Computed values

1. Cs2Sn2Br3I3 (space group Pmmm), -1.5% biaxial strain in the (001) plane: LDA average volume per atom 40.0 Å³/atom
2. CV2 (space group P-3m1): PBEsol average volume per atom 10.6 Å³/atom [expt.: CV2 (Pbcn): volume 10.99 Å³/atom (diffraction)]
3. Cu4OCl2 (space group I4/mmm), P = 6 GPa: PET-OMat-S (machine-learned potential) average volume per atom 14.0 Å³/atom
4. Ge5C3 (space group P3m1): PET-OMat-S (machine-learned potential) average volume per atom 15.3 Å³/atom
5. AlGaMg3O6 (space group R3m), uniaxially strained by +1.5% along [0001]: r2SCAN average volume per atom 10.9 Å³/atom
6. Al4Co (space group C2/m), P = 10 GPa: PBE average volume per atom 13.3 Å³/atom
7. fluorite-type NbH2: PET-OMat-S (machine-learned potential) average volume per atom 8.0 Å³/atom [expt.: volume 7.92 Å³/atom (diffraction)]
8. SrIBr (space group P4/nmm), at 1 GPa: PBE+D3 average volume per atom 37.2 Å³/atom
9. VTaC2 (space group P-6): revPBE average volume per atom 11.0 Å³/atom
10. MoTi (space group Cmmm), uniaxially strained by +0.5% along [010]: SevenNet-l3i5 (machine-learned potential) average volume per atom 16.1 Å³/atom
11. L10-ordered PdFe, P = 10 GPa: AM05 average volume per atom 12.5 Å³/atom
12. CoTaZrSi2 (space group I-4m2), (001)-plane biaxial strain: -1%: PBE average volume per atom 15.8 Å³/atom